Simulation summary

HfTi6C7 (R-3m), -1.5% biaxial strain in the (0001) plane | GFN1-xTB (tight binding) | E_strain: 6.943 meV/atom | average of the two in-plane principal stresses (tension taken as positive): -7.731 GPa
cubic InP (F-43m) | PBE+D3(BJ) | cell volume per atom: 26.0 A^3/atom; vs observed: volume = 25.03 Å³/atom (diffraction)
HgMnV3O10 (C2/m) | r2SCAN meta-GGA | maximum spin magnetic moment on a single atom: 2.720 μB
CoPdPt2Ge2Si2 (I4mm) | DFT (PBEsol) | electronic DOS in a window of about ±0.2 eV centered on the Fermi energy: 0.211 states/eV per atom
YGa3N4 (C2/m) | DFT (PBE) | calculated band-gap energy: 0.93 eV
zinc-blende CdS (F-43m), +0.75% biaxial strain in the (111) plane | DFT (PBE) | cell volume per atom: 26.3 A^3/atom; vs observed: unstrained CdS (F-43m): volume = 24.81 Å³/atom (diffraction)
Cd2ZnS3 (C2), +2% (001) biaxial strain | DFT (PBEsol) | cell length a: 12.94 Å | cell length b: 5.762 Å | unit-cell parameter c: 7.912 Å | crystal density: 4.649 g/cm^3 | average nearest-neighbor distance: 2.405 Å | shortest S nearest-neighbour distance: 2.342 Å
KNaNiF4 (Fmm2), -2% (110) biaxial strain | r2SCAN meta-GGA | maximum spin magnetic moment on a single atom: 1.700 μB | E_strain: 4.010 meV/atom | average of the two in-plane principal stresses (tension taken as positive): -2.142 GPa
AlBN2 (Imm2), +0.8% uniaxial strain along [010] | PET-MAD-S 1.6+D3(BJ) (machine-learned potential) | cell volume per atom: 10.0 A^3/atom
Al2B3N5 (C2), (001) plane strained biaxially by +3%, remaining dimensions unchanged | DFT (PBEsol) | harmonic mean of the directional hole effective masses: 0.639 mₑ | E_strain: 26.88 meV/atom | average of the two in-plane principal stresses (tension taken as positive): 18.34 GPa
ordered Ge1.5Si1.5N4 (P-6), -1.5% (0001) biaxial strain | DFT (PBEsol) | calculated band-gap energy: 3.36 eV
Fe5Ni2Pt (Pm), at 6 GPa | MACE-MPA-0 (machine-learned potential) | cell volume per atom: 11.9 A^3/atom
ordered Zn0.5Cd0.5Ni2O4 (F-43m) | DFT (PBE) | electronic DOS in a window of about ±0.4 eV centered on the Fermi energy: 0.503 states/eV per atom | DOS spin polarization near EF: 83.37 % | maximum spin magnetic moment on a single atom: 0.757 μB
MgGeN2 (P3m1), [0001] axis strained uniaxially by +3% | r2SCAN meta-GGA | lowest Γ-point phonon frequency excluding acoustic modes (imaginary reported as negative): 161.8 cm^-1
Sc3V3Bi2 (Amm2) | PET-OMat-S (machine-learned potential) | formation energy from the elements: 0.06 eV per atom
Pd (Fm-3m) | TPSS | electronic DOS in a window of about ±0.2 eV centered on the Fermi energy: 2.139 states/eV per atom | Fermi-surface average of vF: 2.869 10⁵ m/s